Calculated properties

Crystal & Space group & Case & Functional & Remark & Result & experiment \\
\hline
Cs2KCrF6 & Fm-3m & - & PBE+U & - & average volume per atom 19.3 Å³/atom & volume = 18.25 Å³/atom (diffraction) \\
SrAl$_{2}$SnO$_{6}$ & No. 146 & - & MACE-MPA-0 (machine-learned potential) & - & Hill shear modulus 80.08 GPa; VRH Young's modulus 204.6 GPa; elastic constant C$_{11}$ 314.6 GPa; elastic constant C$_{12}$ 120.4 GPa; elastic constant C$_{13}$ 63.60 GPa; elastic constant C$_{33}$ 269.4 GPa & - \\
niobium mononitride (NbN) & No. 186 & - & GGA-PBE & - & average volume per atom 13.2 Å³/atom & NbN (Fm-3m): volume = 10.50 Å³/atom (diffraction) \\
PtCoB2 & Pmn21 & on the lattice of FeCoB2 & GGA-PBEsol & - & density of states within about 0.2 eV of the Fermi energy 0.530 states/eV per atom & - \\
rocksalt yttrium monoselenide & - & under biaxial strain of -2.4% in the (001) plane & LDA & - & calculated E$_{g}$ 0.00 eV & unstrained YSe (Fm-3m): band gap = 0 eV (a metal, no gap) \\
Ge$_{4}$S$_{2}$SeTe & No. 6 & - & r2SCAN+rVV10 & - & formation energy -0.19 eV atom⁻¹ & - \\
NbSe$_{2}$F & No. 38 & - & PET-MAD-S 1.6 (machine-learned potential) & - & average volume per atom 27.7 Å³/atom & - \\
Ag2Co3 & R-3m & - & MACE-MPA-0 (machine-learned potential) & - & formation energy 0.26 eV atom⁻¹ & - \\
RhCu$_{2}$Al$_{6}$ & No. 12 & pressure: 15 GPa & LDA & doubtful & density of states within about 0.2 eV of the Fermi energy 0.255 states/eV per atom & - \\
CsRb$_{3}$Cr$_{2}$F$_{12}$ & No. 115 & - & PBE+U & - & lattice constant a 6.319 Å; c-axis length 8.702 Å & - \\
FePt$_{2}$Ni$_{2}$ & No. 44 & - & r2SCAN+rVV10 & - & calculated E$_{g}$ 0.00 eV & - \\
Sr2PH & P4/mmm & - & GGA-PBE & - & average volume per atom 25.2 Å³/atom & - \\
CuFeHf$_{2}$O$_{6}$ & No. 146 & - & MACE-MPA-0 (machine-learned potential) & - & lowest optical phonon frequency at Γ (imaginary shown as negative) 82.56 1/cm & - \\
In$_{3}$Ga$_{2}$AlN$_{6}$ & No. 156 & +3% uniaxial strain parallel to [11-20] & PET-OMat-S (machine-learned potential) & - & average volume per atom 13.9 Å³/atom & - \\
baddeleyite (zirconium oxide) & - & +1.5% uniaxial strain parallel to [010] & rigid-ion Morse (force field) & - & average volume per atom 11.8 Å³/atom & unstrained ZrO2 (P21/c): volume = 11.70 Å³/atom (diffraction) \\
Ta$_{4}$WZrC$_{6}$ & No. 156 & - & GGA-PBE & - & density of states within about 0.4 eV of the Fermi energy 0.322 states/eV per atom & - \\
cubic potassium hexachlorostannate(IV) & No. 225 & under biaxial strain of +1.5% in the (001) plane & PET-MAD-S 1.6 (machine-learned potential) & - & average volume per atom 28.2 Å³/atom & unstrained K2SnCl6 (Fm-3m): volume = 27.45 Å³/atom (diffraction) \\
B2 RuAl & Pm-3m & -2.4% biaxial strain in the (001) plane & MACE-MPA-0 (machine-learned potential) & - & average volume per atom 13.2 Å³/atom & unstrained RuAl (Pm-3m): volume = 13.39 Å³/atom (diffraction) \\
GePbCSn & No. 156 & - & rev-vdW-DF2 & - & density of states within about 0.2 eV of the Fermi energy 0.285 states/eV per atom & - \\
niobium stannide (Nb$_{3}$Sn) & No. 221 & [001]–[110] shear strain: +3.6% & LDA & - & density of states within about 0.2 eV of the Fermi energy 0.988 states/eV per atom & - \\
Ca$_{4}$Ni$_{5}$As$_{5}$ & No. 63 & - & GGA-PBE & - & calculated gap between occupied and unoccupied bands at the sampled k-points (may overestimate the band gap, reported as 0 below 0.1 eV) 0.00 eV & - \\
Sr$_{2}$HfPbO$_{6}$ & No. 38 & - & MACE-MPA-0 (machine-learned potential) & - & lowest optical phonon frequency at Γ (imaginary shown as negative) 30.40 1/cm & - \\
KAgBr2 & P-3m1 & +1.5% biaxial strain in the (0001) plane & PBE+D3(BJ) & - & average volume per atom 29.1 Å³/atom & - \\
Ga2PAs & Cm & +3% uniaxial strain along [100] & GGA-PBEsol & - & d$_{max}$ from P to its first coordination shell 2.416 Å; mean transverse normal strain -0.697 % & - \\
HfWO4 & Pmn21 & - & GGA-PBE & - & density of states within about 0.4 eV of the Fermi energy 0.355 states/eV per atom & - \\
TiSnS4 & P3m1 & - & LDA & doubtful: the gap is so narrow that the bands may be inverted & m$_{e}$* 0.73 m_0 & - \\
Cd3SSeTe & P3m1 & - & r²SCAN & - & bulk modulus K 50 GPa & - \\
IrMoO$_{4}$ & No. 65 & pressure: 10 GPa & GGA-PBE & not the ground state & density of states at the Fermi level 0.356 states/eV per atom; electron spin polarization in an energy window around E$_{F}$ 23.21 %; largest on-site spin moment 0.565 μ_B & - \\
Na2CoCrO4 & C2/c & - & PBE+U & - & largest on-site spin moment 2.920 μ_B & - \\
NbW$_{2}$Mo & No. 10 & under biaxial strain of -1% in the (001) plane & r²SCAN & - & d$_{max}$ from Mo to its first coordination shell 2.780 Å; strain perpendicular to the (001) plane 0.959 % & - \\
K2SeBr6 & Fm-3m & +0.5% uniaxial strain along [110] & GGA-PBE & doubtful & m$_{e}$* 0.39 m_0 & - \\
Al$_{2}$B$_{3}$N$_{5}$ & No. 5 & under biaxial strain of +1.5% in the (001) plane & GGA-PBEsol & - & d$_{max}$ from Al to its first coordination shell 1.872 Å; strain perpendicular to the (001) plane -0.841 % & - \\